Simulation summary

We ran r2SCAN meta-GGA on corundum-type V$_2$O$_3$ (R$\bar{3}$c) and found that its average volume per atom is 9.9 Å³ per atom. Experimentally, it has a volume of 9.88 Å³/atom (diffraction).
We ran Boltzmann equation in r2SCAN on ThSiO4 (I41/amd) and found that its r2SCAN BTE coherent share of κ$_{lat}$ at 300 K is 1.94 %, its max/min LTC anisotropy at 300 K (DFT-r2SCAN + BTE) is 1.25, its r2SCAN BTE phonon thermal conductivity κ$_{ph}$ in the direction of poorest heat conduction at 300 K is 14.17 W m⁻¹ K⁻¹, its average frequency-normalised phonon broadening at 300 K at the r2SCAN level is 0.9 % and its r2SCAN BTE lattice thermal conductivity at 300 K, averaged over x, y and z is 15.37 W m⁻¹ K⁻¹.
When Ba$_3$Ru$_2$O$_9$ (R$\bar{3}$c) is calculated with r2SCAN meta-GGA, the spectral width of the transparent region above the lowest plasmon frequency is 0.96 eV, the bandwidth of hyperbolic dispersion is 0.48 eV, the CIE 1976 a,b chroma is 5, the lightness index L* is 58, the colour coordinate a* is -5 and the yellowness (b*) is 0.0.
We ran isotropic Eliashberg theory in r2SCAN on NbPt$_6$Ga (Fm$\bar{3}$m) and found that its superconducting critical temperature T$_c$ (isotropic Migdal–Eliashberg, r2SCAN) is 0.0 K.
We ran r2SCAN+U on CuHgMn2O6 (P-1) and found that its bulk modulus B$_0$ is 159 GPa.
When TiNb$_5$C$_6$ (C2/m) is calculated with r2SCAN meta-GGA, the theoretical density is 7.30 g/cc, the E$_{compound}$ − E$_{competing}$ phases is -1 meV/atom, the cohesive energy per atom is 7.59 eV per atom and the electronic DOS g(E$_F$) is 0.35 per eV per atom.
When the (310) surface of Nb4CrSi3 (I4/mcm) (no spin) is calculated with DFT (PBEsol), the γ$_{surf}$ is 2.72 J m⁻².
When CsI$_2$F (P4/mmm) is calculated with HSE06 hybrid DFT, the computed E$_{gap}$ is 2.12 eV.
When BiTeI (P3m1) is calculated with r2SCAN meta-GGA, the clamped-ion permittivity ε$_∞$ computed with the r2SCAN functional is 10.47. Measurements on it find an electronic permittivity of 19 (in the basal plane).
We ran r2SCAN with independent particles and HSE06's gap, where absorption reaches 1 per μm on Ga$_2$GeTe (I$\bar{4}$2d) (gap: HSE06, wavelength: 589, thickness: 500) and found that its photon energy at α = 1 × 10⁴ cm⁻¹ is 1.06 eV.
We ran r2SCAN+U on Ni3(AsO4)2 (Cmce) and found that its theoretical density is 5.52 g/cc and its E$_{compound}$ − E$_{competing}$ phases is -25 meV/atom. Experiment gives Ni3(AsO4)2 (xanthiosite, P21/c) a density of 5.388 g/cm³ (calculated from X-ray cell).
When Ag$_2$HgSiSeS$_3$ (Pmn2$_1$) is calculated with HSE06 hybrid DFT, the E$_{form}$ is -0.42 eV per atom.
We ran DFT (PBEsol) on Ti$_2$GeN (P6$_3$/mmc) and found that its E$_{form}$ is -1.35 eV per atom.
When KNaNb2O6 (Pm) is calculated with r2SCAN, at 0 K, by one route, the P$_s$ is 49.6 μC/cm2. Measurements on Na0.5K0.5NbO3 (alloy, perovskite, Amm2) find a spontaneous polarisation of 21 μC/cm² (298 K, saturated polarization at 80 kV/cm, c-axis textured film on Pt80Ir20, P-E hysteresis loop).
We ran r2SCAN meta-GGA on BaNb2O6 (C2221) and found that its κ$_L$ along a at 300 K (BTE, r2SCAN) is 2.31 W m⁻¹ K⁻¹, its κ$_{lat}$,b (300 K, BTE, r2SCAN) is 1.81 W m⁻¹ K⁻¹, its κ$_L$ along c at 300 K (r2SCAN-BTE) is 1.79 W m⁻¹ K⁻¹, its phonon mean free path at which the normalized cumulative κ$_L$ reaches 0.5 (BTE with r2SCAN, T = 300 K) is 16.4 nm, its average lattice thermal conductivity κ$_L$ at 300 K without isotope scattering (Boltzmann transport equation, r2SCAN) is 1.97 W m⁻¹ K⁻¹ and its fractional four-phonon contribution to the inverse lifetime of heat-carrying phonons at 300 K from Boltzmann transport theory at the r2SCAN level is 10.4 %.
We ran DFT (PBEsol) on the (103) surface of YNi$_2$Ga$_5$ (Immm) (non-spin-polarized) and found that its γ$_{surf}$ is 1.14 J m⁻².
When Sr$_6$SnO$_8$ (Fm$\bar{3}$m) is calculated with HSE06 hybrid DFT, the computed E$_{gap}$ is 3.97 eV.
We ran r2SCAN meta-GGA on the (110) surface of Ag2GeS3 (Cc) and found that its γ$_{surf}$ is 0.29 J m⁻².
When Na$_3$Mg$_2$SbS$_6$ (C2/m) is calculated with HSE06 hybrid DFT, the E$_{form}$ is -1.11 eV per atom.
We ran strained cells' stresses (r2SCAN+rVV10) on Mg$_2$CdTeSe$_2$ (Cmc2$_1$) and found that its longitudinal modulus C$_L$ as entered in AMSET is 67 GPa.
When V$_2$BC (Cmcm) is calculated with r2SCAN meta-GGA, the E$_p$,mid/E$_p$,max of the three principal plasma energies is 1, the α$_{sol}$ (flat surface) is 43 %, the light transmittance τ$_v$ of a layer of thickness 10 nm under daylight illumination is 24 %, the LSPR quality factor −ε′/ε″ (λ = 633 nm) is 0.08, the reflectance at 633 nm is 58 % and the polarization contrast in reflectance at 633 nm is 2 points.
When Pd$_7$B$_3$ (P6$_3$mc) is calculated with r2SCAN meta-GGA, the average volume per atom is 12.3 Å³ per atom.
When RbCuO$_2$ (Cmcm) is calculated with r2SCAN meta-GGA, the E$_{form}$ is -1.11 eV per atom.
We ran r2SCAN meta-GGA on IrGa$_2$Si$_2$ (C2/m) and found that its magnetization M is 0.00 μB/atom.
When Sr2ZnAl3 (Cm) is calculated with DFT (PBEsol), the magnetization M is 0.00 μB/atom.
We ran r2SCAN+rVV10 on the (100) surface of CaNdAlO4 (Cmcm) and found that its γ$_{surf}$ is 1.67 J m⁻².
We ran r2SCAN meta-GGA on AcP (Fm$\bar{3}$m) and found that its magnetization M is 0.00 μB/atom.
We ran r2SCAN meta-GGA on cubic SrMoO$_3$ and found that its shear elastic modulus is 88 GPa and its modulus of elasticity is 228 GPa. When SrMoO3 (Pm-3m) is measured, the shear modulus is 70 GPa (cubic perovskite).
When La$_4$SnTe$_3$ (I4/mmm) is calculated with r2SCAN meta-GGA, the r2SCAN plasma frequency is 3.51 eV, the r2SCAN resistivity of a square wire of width 8 nm at 300 K is 48.7 micro-ohm cm, the electrical resistivity due to phonon scattering at 77 K, calculated with Ziman's formula and the r2SCAN functional is 5.66 micro-ohm cm, the τ$_{Drude}$(300 K) is 14.0 fs, the phonon-limited temperature coefficient of resistivity α (r2SCAN, 300 K) is 0.346 % per K and the ρ$_{max}$/ρ$_{min}$ over crystal directions in r2SCAN is 1.09.
We ran r2SCAN meta-GGA on ScTl (P4/mmm) and found that its majority-minus-minority spin polarisation of the current is 0.00 %, its smallest unscreened plasma frequency for any polarisation direction is 3.90 eV, its largest principal value of the plasma frequency tensor is 4.75 eV, its ρλ product is 15.7 10⁻¹⁶ Ω m², its ρλ figure of merit along the optimum axis is 13.8 10⁻¹⁶ Ω m² and its ρλ figure of merit along the least favorable axis is 21.5 10⁻¹⁶ Ω m².
When Hf$_4$C$_3$Sb (P6$_3$/mmc) is calculated with r2SCAN+rVV10, the E$_{form}$ is -1.00 eV per atom.
When the (010) surface of Ag$_2$GeSeS$_2$ (Cmc2$_1$) is calculated with r2SCAN meta-GGA, the γ$_{surf}$ is 0.25 J m⁻².